Calculations on a (010)-oriented slab of AlCu (thickness: approx. 8 Å, indexing: ordered cell) with PBEsol yield an a-axis lattice constant of 2.840 Å, a unit-cell edge length b of 4.873 Å, an average nearest-neighbor distance ⟨dNN⟩ of 2.496 Å and a thickness between the outermost atoms of 6.088 Å.

With r2SCAN, we obtain for a Bi substitutional on As in chalcopyrite zinc germanium arsenide (1 in every 16 substituted) an a-axis lattice constant of 5.721 Å, a lattice parameter c of 11.26 Å, a mean distance between the dopant and its 4 nearest neighbours of 2.654 Å and a change in average atomic volume of 2.194 %.

Calculations on tetragonal La5SiTe4 [I4/m, tetragonal] with r2SCAN yield an a-axis lattice constant of 10.22 Å, a lattice parameter c of 6.448 Å, a ρ_calc of 6.083 g/cm3, an average nearest-neighbor distance ⟨dNN⟩ of 3.125 Å and a shortest interatomic distance d_min of 3.018 Å.

With r2SCAN, we obtain for a Cu substitutional on Ni in cubic NiAl7 [Fm-3m, cubic] (1 in every 4 substituted) an a-axis lattice constant of 7.818 Å, a mean distance between the dopant and its 12 nearest neighbours of 2.800 Å and a change in average atomic volume of 0.711 %.

With r2SCAN, we obtain for orthorhombic ordered Zr0.625Ti0.375N [Cmm2, orthorhombic] an a-axis lattice constant of 6.319 Å, a unit-cell edge length b of 8.950 Å and a lattice parameter c of 6.316 Å.

With r2SCAN, we obtain for tetragonal ordered PbS0.5Se0.5 [I41/amd, tetragonal] an a-axis lattice constant of 6.081 Å, a lattice parameter c of 12.15 Å, a ρ_calc of 7.768 g/cm3, an average nearest-neighbor distance ⟨dNN⟩ of 2.984 Å and a shortest interatomic distance d_min of 2.964 Å.

Calculations on rhombohedral Au4InGa2 [R-3m, rhombohedral] with r2SCAN yield an a-axis lattice constant of 4.234 Å, a lattice parameter c of 27.61 Å, a ρ_calc of 12.11 g/cm3, an average nearest-neighbor distance ⟨dNN⟩ of 2.679 Å and a shortest interatomic distance d_min of 2.555 Å.

With r2SCAN, we obtain for rhombohedral Hf7C3 [R-3m, rhombohedral] an a-axis lattice constant of 3.253 Å and a lattice parameter c of 55.02 Å.

With r2SCAN, we obtain for a Sr substitutional on La in rhombohedral CeLaO2 [R-3m, rhombohedral] (1 in every 7 substituted) an a-axis lattice constant of 3.572 Å, a lattice parameter c of 17.53 Å, a mean distance between the dopant and its 6 nearest neighbours of 2.547 Å and a change in average atomic volume of 0.009 %.

Calculations on cubic MgZrRhCu [F-43m, cubic] with r2SCAN yield an a-axis lattice constant of 6.383 Å.

Calculations on an Al substitutional on Zn in B2 ScZn [Pm-3m, cubic] (1 in every 16 substituted) with r2SCAN yield an a-axis lattice constant of 3.335 Å, a mean distance between the dopant and its 8 nearest neighbours of 2.926 Å and a change in average atomic volume of 0.322 %.

Calculations on tetragonal Ba2NiH4 [I4/mmm, tetragonal] with HSE06 yield an a-axis lattice constant of 4.016 Å, a ρ_calc of 4.696 g/cm3, an average nearest-neighbor distance ⟨dNN⟩ of 2.141 Å and an average nearest-neighbor distance around Ba (CN = 8) of 2.735 Å.

Calculations on K substituting for Sr in SrRh2B2N [I4/mmm] (1 in 5) with r2SCAN yield an a-axis lattice constant of 3.841 Å, a lattice parameter c of 10.20 Å, a mean distance between the dopant and its 4 nearest neighbours of 2.772 Å and a change in average atomic volume of -0.083 %.

With r2SCAN, we obtain for a Cs substitutional on Ba in monoclinic BaCa2Mg [C2/m, monoclinic] (1 in every 8 substituted) an a-axis lattice constant of 8.267 Å, a unit-cell edge length b of 8.270 Å, a lattice parameter c of 10.88 Å, a mean distance between the dopant and its 4 nearest neighbours of 3.762 Å and a change in average atomic volume of 1.182 %.

Calculations on tetragonal HfNi2ZnAl4 [I4/mmm, tetragonal] with r2SCAN yield an a-axis lattice constant of 3.972 Å and a lattice parameter c of 14.40 Å.

With r2SCAN, we obtain for Co3Ni2Al5 [P4/mmm] an a-axis lattice constant of 2.819 Å, a lattice parameter c of 14.41 Å, a ρ_calc of 6.222 g/cm3, an average nearest-neighbor distance ⟨dNN⟩ of 2.455 Å and a shortest interatomic distance d_min of 2.444 Å.

Calculations on triclinic Sn6Ge12Si29P [P1, triclinic] with r2SCAN yield an a-axis lattice constant of 10.52 Å, a unit-cell edge length b of 10.52 Å and a lattice parameter c of 11.26 Å.

Calculations on Fe5Pt3Ni2 [P4/mmm] with PBEsol yield an a-axis lattice constant of 2.631 Å and a lattice parameter c of 17.98 Å.

Calculations on an Au substitutional on Zn (site 1 of 6) in triclinic AgZn3GaS5 [P1, triclinic] (1 in every 12 substituted) with r2SCAN yield an a-axis lattice constant of 6.368 Å, a unit-cell edge length b of 6.703 Å, a lattice parameter c of 10.15 Å, a mean distance between the dopant and its 4 nearest neighbours of 2.466 Å and a change in average atomic volume of 0.566 %.

With r2SCAN, we obtain for an In substitutional on Ge (site 1 of 4) in tetragonal Ge3C2 [I-4m2, tetragonal] (x_In = 16.7%) an a-axis lattice constant of 3.368 Å, a lattice parameter c of 25.67 Å, a mean distance between the dopant and its 4 nearest neighbours of 2.226 Å and a change in average atomic volume of 6.214 %.

With r2SCAN, we obtain for a P substitutional on Ge (next to 4 Ge) in rhombohedral ordered Sn0.25Ge0.75 [R3m, rhombohedral] (x_P = 4.76%) an a-axis lattice constant of 4.196 Å, a lattice parameter c of 20.38 Å, a mean distance between the dopant and its 4 nearest neighbours of 2.475 Å and a change in average atomic volume of 0.198 %.

Calculations on cubic Pt3In8Ga [Pm-3m, cubic] with r2SCAN yield an a-axis lattice constant of 6.448 Å.

When EuGa2Al2 (I4/mmm) is measured, a = 4.334, c = 10.957 Å (single crystal, 85 K, synchrotron single-crystal X-ray diffraction). Calculations on tetragonal EuGa2Al2 [I4/mmm, tetragonal] with PBEsol yield an a-axis lattice constant of 4.221 Å, a lattice parameter c of 10.90 Å, a ρ_calc of 5.904 g/cm3, an average nearest-neighbor distance ⟨dNN⟩ of 2.662 Å and a shortest interatomic distance d_min of 2.453 Å.

Calculations on a Si substitutional on Te in tetradymite-type Bi2Se2Te (1 in every 7 substituted) with r²SCAN+D3(BJ) yield an a-axis lattice constant of 4.217 Å, a lattice parameter c of 29.43 Å, a mean distance between the dopant and its 6 nearest neighbours of 3.018 Å and a change in average atomic volume of -2.622 %.

With r2SCAN, we obtain for orthorhombic Ga2AlSb3 [Pmm2, orthorhombic] an a-axis lattice constant of 4.352 Å, a unit-cell edge length b of 13.06 Å and a lattice parameter c of 6.134 Å.

With r2SCAN, we obtain for monoclinic ordered Cd0.5Hg0.375Zn0.125S [Pm, monoclinic] an a-axis lattice constant of 10.10 Å, a unit-cell edge length b of 4.115 Å, a lattice parameter c of 10.11 Å and an interaxial angle β in the conventional cell of 109.3 °.

With r2SCAN, we obtain for Te substituting for Se in Ba3SeF3 [R-3] (1 in 4) an a-axis lattice constant of 7.802 Å, a lattice parameter c of 22.66 Å, a mean distance between the dopant and its 6 nearest neighbours of 3.392 Å and a change in average atomic volume of 2.018 %.

Calculations on an In substitutional on Zn (site 6 of 7) in monoclinic ordered Mg0.125Zn0.875Se0.25Te0.75 [Cm, monoclinic] (1 in every 14 substituted) with r2SCAN yield an a-axis lattice constant of 14.27 Å, a unit-cell edge length b of 4.338 Å, a lattice parameter c of 14.85 Å, a mean distance between the dopant and its 4 nearest neighbours of 2.836 Å and a change in average atomic volume of 2.513 %.

Measurements on Ta2N (P-31m) find a = 5.285, c = 4.919 Å. Measurements on Ta2N (hexagonal, P63/mmc) find a density of 15.86 g/cm³ (theoretical density). Calculations on Ta2N [P-31m] with r2SCAN yield an a-axis lattice constant of 5.289 Å, a lattice parameter c of 4.934 Å, a ρ_calc of 15.67 g/cm3, an average nearest-neighbor distance ⟨dNN⟩ of 2.147 Å and a shortest interatomic distance d_min of 2.143 Å.

With r2SCAN, we obtain for a Pd substitutional on Nb in L12 NbRu3 (1 in every 8 substituted) an a-axis lattice constant of 3.865 Å, a mean distance between the dopant and its 12 nearest neighbours of 2.697 Å and a change in average atomic volume of -0.492 %.

With r2SCAN, we obtain for monoclinic ordered Hg0.75Zn0.25Te [Pc, monoclinic] an a-axis lattice constant of 7.914 Å, a unit-cell edge length b of 9.141 Å, a lattice parameter c of 7.896 Å, a ρ_calc of 7.253 g/cm3, an average nearest-neighbor distance ⟨dNN⟩ of 2.748 Å and an interaxial angle β in the conventional cell of 109.3 °.

Calculations on N substituting for S in galena (PbS) [Fm-3m] (1 in 16) with r2SCAN yield an a-axis lattice constant of 5.943 Å, a mean distance between the dopant and its 6 nearest neighbours of 2.795 Å and a change in average atomic volume of -1.555 %.